Compound	Symmetry	Case	Method	Remark	Result	measured
argutite (GeO2)	-	+2.4% biaxial strain in the (001) plane	GGA-PBE	-	atomic volume 10.1 Å3/atom	unstrained GeO2 (P42/mnm): volume 9.21 Å³/atom (diffraction)
B6N5As	Cm, monoclinic	-	PBE+D3(BJ)	-	density of states N(E) averaged over approximately EF ± 0.4 eV 0.116 states/eV per atom	-
Ta2ZrC3	P-3m1, trigonal	-	MACE-MPA-0 (machine-learned potential)	-	formation enthalpy -0.77 eV per atom	-
ErSi2	P6/mmm	-3% biaxial strain in the (0001) plane	GGA-PBEsol	-	lattice parameter a 3.904 Å; cell parameter along the c axis 3.919 Å; D_calc 7.171 g/cm³; average distance from each atom to its closest neighbor 2.498 Å; shortest bond length from Si to its first coordination sphere 2.254 Å; longest Si bond length in the first coordination shell 2.254 Å	unstrained ErSi2 (AlB2 type, P6/mmm): a = 3.79, c = 4.085 Å; unstrained ErSi2 (P6/mmm): density 7.257 g/cm³ (X-ray)
BiRbCs2F6	Fm-3m, cubic	-	r²SCAN	-	atomic volume 23.6 Å3/atom	volume 22.96 Å³/atom (diffraction)
ordered Cd0.2Mg0.8O	I-4m2, tetragonal	+1.6% biaxial strain in the (001) plane, other dimensions held	B3LYP	-	computed lowest direct bandgap 3.675 eV	-
Sn2Cu3Ag2Pd	Pm, monoclinic	-	PET-OMAD-S (machine-learned potential)	-	lowest optical phonon frequency at Γ (imaginary shown as negative) 75.16 cm^-1	-
GaPb2	I4/mmm, tetragonal	-	MACE-MPA-0 (machine-learned potential)	-	Hill shear modulus 7.63 GPa; isotropic Young's modulus in the Voigt–Reuss–Hill (VRH) scheme 21.56 GPa; elastic constant C11 52.17 GPa; elastic constant C12 31.71 GPa; elastic constant C13 38.69 GPa; elastic constant C33 46.27 GPa	-
Fe3Ge	Pm-3m, cubic	-	MS2	-	atomic volume 11.8 Å3/atom	Fe3Ge (P63/mmc): volume 12.21 Å³/atom (diffraction)
TaTiO4	P-42_1m, tetragonal	-1.5% biaxial strain in the (001) plane	HSE06	-	computed bandgap energy 1.79 eV	-
Bi3SbTe6	R3m, rhombohedral	-1% biaxial strain in the (001) plane	PBE+D3(BJ)	-	cell parameter along the c axis 61.03 Å; D_calc 7.675 g/cm³; average distance from each atom to its closest neighbor 3.074 Å; shortest bond length from Sb to its first coordination sphere 3.009 Å; longest Sb bond length in the first coordination shell 3.154 Å; out-of-plane strain ε⊥ for the (001) orientation 1.112 %	-
ordered In0.25Ga0.25Al0.5P	Pm, monoclinic	-	GGA-PBE	-	formation enthalpy -0.46 eV per atom	-
TiSnCa2O6	P4/mmm, tetragonal	-	GGA-PBE	-	atomic volume 12.6 Å3/atom	-
HfMoN2	P-3m1	-2% biaxial strain in the (10-10) plane	PW91	doubtful	Fermi velocity averaged over the Fermi surface 3.347 10⁵ m/s	-
SnPbBa2O6	Fm-3m, cubic	-	MACE-MPA-0+D3(BJ) (machine-learned potential)	-	Hill shear modulus 70.92 GPa; isotropic Young's modulus in the Voigt–Reuss–Hill (VRH) scheme 179.8 GPa; elastic constant C11 242.9 GPa; elastic constant C12 72.30 GPa; elastic constant C44 62.68 GPa; VRH Poisson's ratio 0.268	-
HfGeSi4N8	Pm, monoclinic	-2.4% biaxial strain in the (001) plane	GFN1-xTB (tight binding)	-	atomic volume 11.7 Å3/atom	-
Ni3PdGeSi3	Pm, monoclinic	-	GGA-PBEsol	-	average distance from the Pd site to its 10 nearest neighbors 2.572 Å	-
stishovite (SiO2)	P4_2/mnm, tetragonal	-	MACE-MPA-0+D3(BJ) (machine-learned potential)	-	energy difference ΔE with respect to the P3121 phase 102.9 meV atom⁻¹	-
Sn3N4	I-43d, cubic	-	rev-vdW-DF2	-	lowest optical phonon frequency at Γ (imaginary shown as negative) 83.68 cm^-1	-
Ti3WTe8	Imm2, orthorhombic	-	optB88-vdW	-	atomic volume 28.6 Å3/atom	-
rutile MgF2	P4_2/mnm, tetragonal	-2.4% biaxial strain in the (001) plane	PET-OMAD-S+D3(BJ) (machine-learned potential)	-	E(ε) − E(0) 7.769 meV atom⁻¹; direction-averaged in-plane stress σip (positive for tension) -4.941 GPa	-
InS	-	isolated sheet	GGA-PBE	-	CBM effective mass 0.24 m₀	-
ordered VSnS3.5Se0.5	P3m1, trigonal	-	PET-OMat-S+D3(BJ) (machine-learned potential)	without LO-TO splitting	ω_max(Γ) 387 cm^-1	-
Si4GeC2Sn	Pm	+4.5% biaxial strain in the (100) plane	GGA-PBE	-	density of states N(E) averaged over approximately EF ± 0.2 eV 0.231 states/eV per atom	-